Calculated properties

Task: estimate the HSE06+D3 result for Heusler Pd2TiSn in Fm-3m.
Answer: net spin moment 0.00 μB per atom

Q: What does optB86b-vdW give for CoPt3 in Pm-3m?
A: The cell volume per atom is 14.4 Å^3/atom.
Experimentally, it has a volume of 14.06 Å³/atom (diffraction).

Q: What does r²SCAN0 give for cubic HLi in #225?
A: The elastic stiffness constant C<sub>33</sub> is 86.3 GPa, the elastic stiffness constant C<sub>44</sub> is 53.1 GPa and the elastic stiffness constant C<sub>66</sub> is 53.1 GPa.
Experimentally, it has a C44 of 42.4 GPa (single crystal, ultrasonic sound velocity).

Task: estimate the r²SCAN+rVV10 result for spinel Fe<sub>2</sub>GeO<sub>4</sub>.
Answer: cohesion energy 5.21 eV/atom

Q: What does GGA-PBE give for hexagonal B<sub>2</sub>Nd<sub>3</sub>Ni<sub>13</sub> in #191?
A: The lattice parameter a is 5.039 Å and the c-axis length is 10.946 Å.
As measured, it has a = 5.023 Å (298 K).

Task: estimate the LDA result for monoclinic Bi<sub>3</sub>FeMo<sub>2</sub>O<sub>12</sub>.
Answer: electronic dielectric constant 6.98

Task: estimate the B3LYP result for pyrite-type NiSe2 in Pa-3.
Answer: cell volume per atom 20.0 Å^3/atom
In experiments on it, the volume is 17.67 Å³/atom (diffraction).

Q: What does HSEsol give for B2 CsI?
A: The cell volume per atom is 46.7 Å^3/atom.
As measured, it has a volume of 47.62 Å³/atom (diffraction).

Task: estimate the vdW-DF3-opt2 result for cubic CsO<sub>6</sub>Os<sub>2</sub> in #227.
Answer: longitudinal wave velocity v<sub>l</sub> 5.79 km s⁻¹, transverse speed of sound 3.36 km s⁻¹ and Debye temperature θ<sub>D</sub> 453 K
As measured, it has a Debye temperature of 232 K (β-pyrochlore).

Task: estimate the GGA-PBEsol result for tetragonal CuInTe<sub>2</sub> in #122.
Answer: elastic stiffness constant C<sub>33</sub> 67.8 GPa, elastic stiffness constant C<sub>44</sub> 28.6 GPa and elastic stiffness constant C<sub>66</sub> 29.2 GPa

Task: estimate the GGA-PBEsol result for Mn3Al2Si3O12 in Ia-3d.
Answer: spin moment at the Mn site 4.21 μ_B

Q: What does PBE+U give for chromite (Cr<sub>2</sub>FeO<sub>4</sub>)?
A: The E<sub>f</sub> is -2.17 eV/atom.
As measured, it has a formation enthalpy of -1444.7 kJ/mol (chromite, 298 K).